antimony telluride iodide in P21/c, monoclinic; optB88-vdW; me* 0.19 m_e
Li2LaIn in Fm-3m, cubic; MACE-MPA-0 (machine-learned potential); formation energy -0.33 eV/atom
cadmium dichloride, 2D sheet, +2% uniaxial strain in its plane, at right angles to a shortest lattice vector; HSE06; calculated bandgap 5.24 eV
ErHfC4 in Pmmm, orthorhombic, +1.5% biaxial strain in the (010) plane; PBEsol; longest Hf bond length in the first coordination shell 2.394 Å; ε⊥ (normal to the (010) plane) -0.838 %
Li2Si in R-3m, rhombohedral; PBE; density of states N(E) averaged over approximately EF ± 0.2 eV 0.184 states/eV per atom
CuZnH3 in Pm-3m, cubic, at 3 GPa; PBEsol; DOS(EF) 0.225 states/eV per atom
titanium(II) selenide in P63/mmc, hexagonal, +2.4% biaxial strain in the (0001) plane; r2SCAN+rVV10; volume per atom 17.5 Å3/atom; vs observed: unstrained TiSe (P63/mmc): volume 17.06 Å³/atom (diffraction)
Ga2TeSe in P3m1, trigonal; LDA; lowest ω_opt(Γ) (< 0 if imaginary) 20.70 1/cm
rock-salt germanium(II) telluride; r²SCAN; Poisson's ratio (Hill) 0.163; vL (polycrystal) 4.282 km s⁻¹; isotropic aggregate VS 2.718 km s⁻¹; Debye temperature ΘD from the average sound velocity 298.6 K; vs observed: GeTe (R3m): Poisson's ratio 0.27 (resonant ultrasound spectroscopy at room temperature), transverse speed of sound 1.74 km/s (polycrystal, 300 K, resonant ultrasound); GeTe (rhombohedral, R3m): longitudinal speed of sound 3.384 km/s (ceramic, 300 K, ultrasonic flaw detector); GeTe (trigonal, distorted NaCl, R3m): Debye temperature 205 K (calorimetric, three-dimensional Debye fit, 50 K to room temperature)
SnSi3 in P3m1, trigonal; LDA; density of states N(E) averaged over approximately EF ± 0.2 eV 0.091 states/eV per atom
manganese selenogallate in I-42m, tetragonal, -1.6% biaxial strain in the (001) plane; PBE; unit-cell parameter a 5.444 Å; lattice parameter c 11.85 Å; mass density 4.826 g/cm³; mean nearest-neighbor separation 2.466 Å; shortest bond length from Ga to its first coordination sphere 2.458 Å; longest Ga bond length in the first coordination shell 2.458 Å
SiGeO4 in Cmmm, orthorhombic, +3% uniaxial strain along [001], other dimensions held; PBE; strain energy 13.04 meV per atom; axial stress under uniaxial loading (tensile positive) 15.63 GPa
Pd8Pb3Si in P-6m2; WC; density of states N(E) averaged over approximately EF ± 0.4 eV 0.485 states/eV per atom
TiWO5 in Pmn21, orthorhombic, +1.5% shear strain between [010] and [100]; r²SCAN; mean nearest-neighbor separation 1.809 Å; shortest bond length from Ti to its first coordination sphere 1.704 Å; longest Ti bond length in the first coordination shell 1.704 Å
Sb2POF in P4/nmm; LDA; density of states N(E) averaged over approximately EF ± 0.2 eV 0.138 states/eV per atom
Sr3ZrTi2O9 in Cmmm, orthorhombic, -0.75% biaxial strain in the (001) plane; r²SCAN; longest Ti bond length in the first coordination shell 2.017 Å; ε⊥ (normal to the (001) plane) 0.422 %